Computed values

Formula & Symmetry & System & Functional & Result & experiment \\
\hline
ScTaMo2 & P2/m & +1% biaxial strain in the (001) plane & PBE & lattice constant a 2.866 Å; unit-cell edge length b 4.524 Å; unit-cell parameter c 5.506 Å; crystal density 9.825 g/cm3; mean nearest-neighbour distance 2.782 Å; minimum first-shell distance around Ta 2.769 Å & - \\
Sn4Ge3C & P-43m & at 1.5 GPa & PBE & lattice constant a 5.883 Å; crystal density 5.746 g/cm3; mean nearest-neighbour distance 2.430 Å; minimum first-shell distance around Ge 2.639 Å; longest Ge–X distance (X = first-shell neighbor) 2.639 Å; volumetric change -2.534 % & - \\
orthorhombic LaLuO3 & - & +1% uniaxial strain along [001] & PBEsol & lattice constant a 5.960 Å; unit-cell edge length b 8.300 Å; unit-cell parameter c 5.841 Å; crystal density 8.319 g/cm3; mean nearest-neighbour distance 2.233 Å; minimum first-shell distance around Lu 2.195 Å & - \\
SnGeSi & Cm & -0.8% biaxial strain in the (001) plane & PBE & lattice constant a 13.81 Å; unit-cell edge length b 4.173 Å; unit-cell parameter c 5.983 Å; crystal density 4.666 g/cm3; mean nearest-neighbour distance 2.470 Å; minimum first-shell distance around Si 2.352 Å & - \\
Sc2In2AlN5 & R3m & +2.4% biaxial strain in the (0001) plane & PBEsol & lattice constant a 3.237 Å; unit-cell parameter c 38.22 Å; crystal density 5.983 g/cm3; mean nearest-neighbour distance 2.240 Å; minimum first-shell distance around In 2.304 Å; longest In–X distance (X = first-shell neighbor) 2.348 Å & - \\
RhCo3 & P-6m2 & at 20 GPa & PBEsol & lattice constant a 2.495 Å; unit-cell parameter c 7.833 Å; crystal density 11.00 g/cm3; mean nearest-neighbour distance 2.397 Å & - \\
monoclinic Li2ZrO3 & C2/c & +0.5% biaxial strain in the (001) plane & PBE & lattice constant a 5.482 Å; unit-cell edge length b 9.121 Å; unit-cell parameter c 5.454 Å; crystal density 4.052 g/cm3; mean nearest-neighbour distance 2.084 Å; minimum first-shell distance around Li 2.057 Å & Li2ZrO3 (C2/c): a = 5.422, b = 9.022, c = 5.419 Å (neutron powder diffraction, on the paper's own axes); unstrained Li2ZrO3 (C2/c): density = 4150 kg/m³ (298 K, theoretical density) \\
MgLa2TiO6 & P2_1/c & +3% biaxial strain in the (001) plane & PBE & lattice constant a 5.747 Å; unit-cell edge length b 5.822 Å; unit-cell parameter c 9.644 Å; crystal density 5.713 g/cm3; mean nearest-neighbour distance 2.092 Å; minimum first-shell distance around Ti 1.965 Å & MgLa2TiO6 (P21/c): a = 5.564 Å (powder XRD, on the paper's own axes) \\